Simulation summary

Crystal, Symmetry, System, measured, Functional, Result
face-centered cubic Os, -, -, "Os (P63/mmc): shear modulus 275.2 GPa (single crystal, Hill average of measured single-crystal constants); Os (hexagonal, P63/mmc): Young's modulus 620 GPa (298 K)", r2SCAN, shear modulus 254 GPa; Young's modulus 634 GPa
Y4Ga2O, I4/mmm, (103) surface, -, r2SCAN+rVV10, WF 2.71 eV
Ca2V3O8, #12, -, -, r2SCAN+rVV10, volume 11.9 Å³ per atom
Pm2Se3, #62, -, -, r2SCAN, theoretical density 6.64 g/cm3; E_hull (compound itself excluded from the hull) -83 meV/atom
Pd5Te6, #12, -, -, r2SCAN, calculated VBM–CBM gap 0.00 eV
NiRuS4, #14, -, -, r2SCAN, volume 15.1 Å³ per atom
Cd2Ge2AsP3, #5, -, -, "HSE06 with spin-orbit coupling where it matters, at 300 K", density of states effective mass of holes calculated with the HSE06 hybrid functional 0.32 m₀
CuInGeSe4, I-4, -, -, r2SCAN+rVV10, magnetic moment 0.00 Bohr magnetons per atom
Sr4Nb5O15, #12, -, -, r2SCAN, shear modulus 102 GPa; Young's modulus 261 GPa
Dy5S4, #166, (10-110) surface plane, -, RPBE, adsorption energy of atomic nitrogen at the GGA-RPBE level -2.64 eV
tetragonal ZnF2, -, -, band gap 7.0 eV, r2SCAN, calculated smallest direct gap 4.28 eV
PdSnF6, #148, -, -, r2SCAN+rVV10, shear modulus 22 GPa; Young's modulus 55 GPa
Ca8Y7Bi8MoSe32, #12, -, -, HSEsol, E_form -1.44 eV atom⁻¹
Sr3Ga2O6, #1, -, -, r2SCAN, volume 16.2 Å³ per atom
Hf2ZnSb3, #115, -, -, r2SCAN, bulk modulus B0 97 GPa
Ag4CdSi2S7, #9, -, -, HSE06, calculated smallest direct gap 2.66 eV; calculated SOC-corrected band gap 2.36 eV; theoretical density 4.42 g/cm3; E_hull (compound itself excluded from the hull) 4 meV/atom
Sr2NiMoO6, I4/m, -, volume 12.16 Å³/atom (diffraction), r2SCAN+U+rVV10, volume 12.1 Å³ per atom
GeSb4S8, #216, -, -, r2SCAN+rVV10, shear modulus 5 GPa; Young's modulus 14 GPa
La27Ir17Au, #1, -, -, r2SCAN, volume 26.9 Å³ per atom
Ti5MnCo6, #65, -, -, r2SCAN, bulk modulus B0 163 GPa
ZrTi2Ge, #86, (101) surface plane, -, r2SCAN, WF 3.71 eV
Sc4ZnAl3, #166, -, -, r2SCAN, bulk modulus B0 82 GPa
Li2PtSb, #216, "neutral Sb vacancy, Sb-rich", -, r2SCAN, formation enthalpy 1.27 eV
Ni4AuAl3, #123, "(001) surface plane, without spin polarization", -, r2SCAN, γ_surf 1.92 J/m^2
Pd5AuTe, P4/mmm, (001) surface, -, r2SCAN, γ_surf 0.95 J/m^2
GaTi7N8, Fm-3m, "neutral N vacancy, N-rich", -, r2SCAN, formation enthalpy 2.73 eV
CaFeSi, #129, -, -, r2SCAN, lowest formation energy of an AB + BA antisite defect pair 2.88 eV
langasite-type Sr3Ga3TaSi2O14, -, -, -, HSE06, calculated VBM–CBM gap 5.81 eV
alpha-MnMoO4, -, neutral Mn vacancy, -, r2SCAN+U, net magnetic moment of the vacancy supercell relative to the pristine supercell 3 μB
CuSiPSe, #160, -, -, r2SCAN+rVV10, magnetic moment 0.00 Bohr magnetons per atom
Sr2YTaO6, #87, -, "Sr2YTaO6 (P21/c): band gap 4.7 eV (powder, diffuse reflectance), optical gap 4.7 eV (at room temperature, from the onset of optical absorption)", HSE06, calculated smallest direct gap 5.51 eV; calculated SOC-corrected band gap 5.39 eV
CaAgP, #194, -, -, r2SCAN, shear modulus 38 GPa; Young's modulus 95 GPa